First-principles data

HfSnCl6 (R-3) by r2SCAN+rVV10 => mean atomic volume 26.8 Å³/atom
K2Se (Pnma) by r2SCAN+rVV10 => mean atomic volume 33.2 Å³/atom [experiment: K2Se (Fm-3m): volume = 37.69 Å³/atom (diffraction)]
Rb2CuTaS4 (Fddd) by r2SCAN+rVV10 => mean atomic volume 27.5 Å³/atom [experiment: volume = 28.19 Å³/atom (diffraction)]
FeWCl6 (P2) by r2SCAN+U+rVV10 => mean atomic volume 22.6 Å³/atom
ScNi4Al (P4/mmm) by DFT-r2SCAN => mean atomic volume 12.2 Å³/atom
Lu2Cd2O5 (Cmcm) by DFT-HSE06 => mean atomic volume 13.3 Å³/atom
Yb3As2 (R-3) by DFT-r2SCAN => mean atomic volume 25.5 Å³/atom
L12 NbCo3 (Pm-3m) by DFT-r2SCAN => mean atomic volume 11.9 Å³/atom
BeAs2 (C2/c) by r2SCAN+rVV10 => mean atomic volume 18.7 Å³/atom
Rb3NaO (Pm-3m) by DFT-r2SCAN => mean atomic volume 39.9 Å³/atom
Tl5Te3 (I4/mcm) by DFT-r2SCAN => mean atomic volume 32.9 Å³/atom [experiment: volume = 31.37 Å³/atom (diffraction)]
InSb2Se3 (P-3m1) by r2SCAN+rVV10 => mean atomic volume 27.5 Å³/atom
Rb2Tl2In (Fmm2) by r2SCAN+rVV10 => mean atomic volume 38.0 Å³/atom
Cu2ZnGeS4 (P-42m) by DFT-r2SCAN => mean atomic volume 18.5 Å³/atom
In3AlH2Te4 (P2/m) by DFT-r2SCAN => mean atomic volume 29.9 Å³/atom
P2TeO7 (P1) by DFT-r2SCAN => mean atomic volume 13.6 Å³/atom
BaPdZnP2 (I-4m2) by DFT-r2SCAN => mean atomic volume 20.7 Å³/atom
gamma-LiFeO2 (I41/amd) by DFT-r2SCAN => mean atomic volume 8.9 Å³/atom
ScGa3 (Pmmn) by DFT-r2SCAN => mean atomic volume 17.3 Å³/atom [experiment: ScGa3 (Pm-3m): volume = 17.17 Å³/atom (diffraction)]
Ti2RuPd (Fm-3m) by DFT-PBE => mean atomic volume 15.3 Å³/atom
Cu3Mn3O8 (R-3m) by DFT-r2SCAN => mean atomic volume 10.1 Å³/atom
BiO2 (P4_2/mnm) by DFT-r2SCAN => mean atomic volume 15.3 Å³/atom [experiment: BiO2 (P21/m): volume = 23.80 Å³/atom (298 K, diffraction)]
CeRhBi (Pnma) by DFT-r2SCAN => mean atomic volume 23.9 Å³/atom
La3Au3Bi4 (I-43d) by r2SCAN+rVV10 => mean atomic volume 27.6 Å³/atom
Cs3CoO3(O2) (C2/m) by r2SCAN+U => mean atomic volume 22.4 Å³/atom
RbWF7 (R3) by DFT-PBE => mean atomic volume 17.3 Å³/atom
Ra2BaTeO6 (Pc) by DFT-r2SCAN => mean atomic volume 17.9 Å³/atom
BaAg2As2 (I4/mmm) by HSEsol => mean atomic volume 22.6 Å³/atom [experiment: volume = 23.02 Å³/atom (295 K, diffraction)]
TlBa2PaO6 (R-3) by DFT-r2SCAN => mean atomic volume 16.6 Å³/atom
AuBr (P42/ncm) by r2SCAN+rVV10 => mean atomic volume 27.2 Å³/atom [experiment: volume = 28.02 Å³/atom (diffraction)]
La2O2Br (R-3m) by r2SCAN+rVV10 => mean atomic volume 23.9 Å³/atom
Rb3AuSe2 (Ibam) by DFT-PBE => mean atomic volume 41.8 Å³/atom